Simulation summary

Ge1 Si1 Ti2 in P2/m, no. 10 | N12 | enthalpy of formation: -0.71 eV per atom
O2 Rb1 Sc1 in P63/mmc, no. 194, uniaxial strain ε = +1% along [1-100] | PET-OMAD-S (machine-learned potential) | total energy per atom referenced to zero strain: 0.844 meV/atom | uniaxial stress (tension positive): 1.866 GPa
Al2 As1 In2 P1 Sb2 in Fmm2, no. 42 | PBEsol | enthalpy of formation: -0.18 eV per atom
Cd2Hg2S3Se in Pmm2 | Stillinger-Weber (force field) | cell volume per atom: 25.7 Å^3/atom
Fr1 La1 O2 in P63/mmc, no. 194 | r2SCAN+D3(BJ)-ATM | computed VBM–CBM gap: 3.33 eV
Pb3 Se4 Sr1 in Cmmm, no. 65 | BEEF-vdW | min. optical phonon freq. at Γ (imag. as negative): 23.01 1/cm
Bi1 Cs1 F6 K1 Rb1 in R3, no. 146 | rMS-RPBEl | electron band mass: 1.66 m₀
Mg4 O1 Te3 in R3m, no. 160 | AM05 (remark: doubtful) | mean clamped-ion dielectric constant: 5.656 | n_avg (long-wavelength limit, mean over directions): 2.378
Mo2 Se6 Ti1 in P3m1, no. 156, -1% isotropic strain within the (0001) plane | HSE06+D3(BJ) | DOS within ~0.2 eV of EF: 0.088 states/eV per atom | total energy per atom referenced to zero strain: 2.866 meV/atom | average in-plane stress (tensile positive): -2.445 GPa
beta-barium hexafluorozirconate, -1.5% isotropic strain within the (001) plane | evGW@r2SCAN | computed VBM–CBM gap: 11.96 eV
Ni1 Ru2 W1 in P4/mmm, no. 123 | HSE06 | Debye temperature from elastic constants: 496.5 K
Cu4 Ru1 Ti3 in P4/mmm, no. 123 | r2SCAN | total magnetic moment per atom: 0.02 μB per atom
iron orthoniobate in Cmmm, no. 65 | HSE06 (remark: not the ground state) | cell volume per atom: 11.1 Å^3/atom [experiment: FeNbO4 (P2/c): volume 10.82 Å³/atom (diffraction)]
Al2 As4 Ga3 Sb1 in Imm2, no. 44 | SCAN | computed VBM–CBM gap: 0.77 eV
Ag2 Al2 S1 Se2 Te1 in C2, no. 5 | PET-MAD-S 1.6 (machine-learned potential) | enthalpy of formation: -0.70 eV per atom
Co6 Ge3 Ti2 Zr1 in Immm, no. 71 | PBEsol | cell volume per atom: 12.5 Å^3/atom
Ca1 S2 Y1 in P4/mmm, no. 123 | r2SCAN (remark: without LO-TO splitting) | highest Γ-point phonon frequency: 304 1/cm
Au1 Ga1 Sr1 Zn2 in Imm2, no. 44 | LDA | enthalpy of formation: -0.41 eV per atom
As4 Cd1 Hg1 Sr4 in Cm, no. 8 | HSE06 | d_min(Cd–first shell): 2.697 Å | longest Cd bond length in the first coordination shell: 2.876 Å
Ag2 Hf1 Zr1 in P4mm, no. 99 | PBEsol | resistivity ρ at 300 K: 14.7 micro-ohm cm
B8 Cd3 Mg1 in P6/mmm, no. 191 | BEEF-vdW | bulk modulus: 143 GPa
zincblende manganese mononitride | SOGGA | DOS within ~0.2 eV of EF: 0.584 states/eV per atom | average band velocity magnitude at EF: 1.436 10⁵ m/s
Fe2 Mn1 Si3 in Cmmm, no. 65, lattice parameters set to MnFe2Ge3 values | MS1 | DOS within ~0.2 eV of EF: 0.443 states/eV per atom | spin polarization P close to the Fermi level: -27.06 % | largest on-site spin moment: 2.367 μB
Al1 In1 O3 in R3c, no. 161 | r2SCAN | Debye temperature from elastic constants: 641.8 K